{"formula": "2H-SiGe(10-10) surface", "case": "10.2 Å film, hydrogen-capped", "xc": "DFT (LDA)", "calculated smallest direct gap [eV]": 0.835}
{"formula": "Sn3GeSe8", "sg": "P2/m, monoclinic", "xc": "PBE+D3(BJ)", "remark": "doubtful: the gap is so narrow that the bands may be crossed or inverted", "calculated smallest direct gap [eV]": 0.166}
{"formula": "InGa3Se4", "sg": "Cm, monoclinic", "case": "two-dimensional crystal, 1 layer", "xc": "HSE06@PBE", "calculated smallest direct gap [eV]": 2.692}
{"formula": "WMoS4", "sg": "Pmmn, orthorhombic", "case": "two-dimensional crystal, 1 layer", "xc": "HSE06@PBE", "calculated smallest direct gap [eV]": 2.352, "lab value": "bulk WMoS4 (alloy, P63/mmc): smallest direct gap 1.92 eV (80 K, reflectance)"}
{"formula": "orthorhombic InS", "sg": "Pnnm", "xc": "HSE06@PBE", "calculated smallest direct gap [eV]": 2.252, "lab value": "smallest direct gap 2.58 eV (orthorhombic, single crystal, 10 K, optical absorption)"}
{"formula": "LiAgF2", "sg": "P63/mmc", "xc": "HSE06@PBE", "calculated smallest direct gap [eV]": 3.945}
{"formula": "ZnTe", "case": "(110) film, about 9 Å thick, with Se for the outermost Te", "xc": "HSE06@PBE", "calculated smallest direct gap [eV]": 2.072}
{"formula": "KO3Cl", "case": "(010) film, about 11 Å thick", "xc": "DFT (PBEsol)", "calculated smallest direct gap [eV]": 5.150}
{"formula": "In2NP(11-20) surface", "sg": "P3m1, trigonal", "case": "5.8 Å film", "xc": "hybrid DFT (HSE06)", "calculated smallest direct gap [eV]": 1.469}
{"formula": "In3GaSe3S", "sg": "Cm, monoclinic", "case": "two-dimensional crystal, 1 layer", "xc": "HSE06@PBE", "calculated smallest direct gap [eV]": 2.368}
{"formula": "3R-InSe", "xc": "HSE06@PBE", "calculated smallest direct gap [eV]": 0.848, "lab value": "smallest direct gap 1.35 eV (rhombohedral)"}
{"formula": "BiGaO3", "sg": "C2/m", "xc": "HSE06@PBE", "calculated smallest direct gap [eV]": 2.802}